Calculations on the neutral vanadium self-interstitial in Hf3Zr3VBi2 (No. 157) (supercell of 27 atoms) with hybrid DFT (HSE06) (remark: doubtful: the average over energy may be far from the value at the Fermi level itself, and can even change the other way) yield an average DOS within approximately ±0.4 eV of the Fermi level of 0.568 states/eV per atom.
With SOGGA, we obtain for Ge substituting for Sb (3-fold site) in BaSb3 (C2/m) (1 in 24) an average DOS within approximately ±0.4 eV of the Fermi level of 0.246 states/eV per atom.
Calculations on MgAu14Al (No. 123) with DFT (PBEsol) yield an average DOS within approximately ±0.4 eV of the Fermi level of 0.319 states/eV per atom.
With DFT (r2SCAN), we obtain for a neutral Te vacancy (site 1 of 2) in La4AsTe3 (R-3m) (32-atom cell) an average DOS within approximately ±0.4 eV of the Fermi level of 0.603 states/eV per atom.
Calculations on TiNbMoCo (No. 216) with DFT (r2SCAN) yield an average DOS within approximately ±0.4 eV of the Fermi level of 0.615 states/eV per atom, a spin polarization ratio near the Fermi energy of 10.50 % and a highest spin magnetic moment among all atomic sites of 1.129 Bohr magnetons.
With r²SCAN-L, we obtain for L21 NbCo2Al an average DOS within approximately ±0.4 eV of the Fermi level of 0.282 states/eV per atom, a spin polarization ratio near the Fermi energy of 91.28 % and a highest spin magnetic moment among all atomic sites of 1.067 Bohr magnetons. Experiment gives NbCo2Al (Fm-3m) an ordered moment of 0.67 μB (for Co).
Calculations on Al substituting for Zn (site 2 of 5) in Y2AuZn7 (C222) (1 in 21) with DFT (PBEsol) yield an average DOS within approximately ±0.4 eV of the Fermi level of 0.513 states/eV per atom.
Calculations on the point defect Pt_Ir in Sc3Ir3Ge2Si (No. 157) (substitution level 1/9) with DFT (r2SCAN) yield an average DOS within approximately ±0.4 eV of the Fermi level of 0.327 states/eV per atom.
Calculations on the point defect C_i (q = 0) in La9In3N2 (No. 164) (supercell of 28 atoms) with DFT (PBEsol) yield an average DOS within approximately ±0.4 eV of the Fermi level of 0.741 states/eV per atom.
With DFT (PBEsol), we obtain for the point defect Mg_Sc in ScHf2Pt2 (No. 127) (substitution level 1/6) an average DOS within approximately ±0.4 eV of the Fermi level of 0.863 states/eV per atom.
With DFT (r2SCAN), we obtain for Ca substituting for Ga in B2 CoGa (Pm-3m) (25% Ca) an average DOS within approximately ±0.4 eV of the Fermi level of 0.463 states/eV per atom.
Calculations on the point defect Cu_Au (site 1 of 3) in Ca2MgAu4Ga3 (No. 115) (substitution level 1/16) with r²SCAN+SOC yield an average DOS within approximately ±0.4 eV of the Fermi level of 0.439 states/eV per atom.
Calculations on Sc5PdGa4 (No. 123) with DFT (r2SCAN) yield an average DOS within approximately ±0.4 eV of the Fermi level of 0.496 states/eV per atom.
Calculations on tantalum monoboride (TaB) (No. 11) with TPSS yield an average DOS within approximately ±0.4 eV of the Fermi level of 0.217 states/eV per atom.
With DFT (r2SCAN), we obtain for Fe2BiSbO8 (No. 71) (remark: not the ground state) an average DOS within approximately ±0.4 eV of the Fermi level of 0.079 states/eV per atom, a spin polarization ratio near the Fermi energy of 79.45 %, a Voigt–Reuss–Hill shear modulus of 86.55 GPa, a VRH-averaged elastic modulus E of 225.2 GPa, a highest spin magnetic moment among all atomic sites of 4.090 Bohr magnetons and a mixing energy relative to FeBiO4 and FeSbO4 in the Cmmm structure of 4.424 meV per atom.
Calculations on Al substituting for As in Cu3AsTe4 (Pmn21) (1 in 4) with DFT (PBEsol) yield an average DOS within approximately ±0.4 eV of the Fermi level of 0.427 states/eV per atom.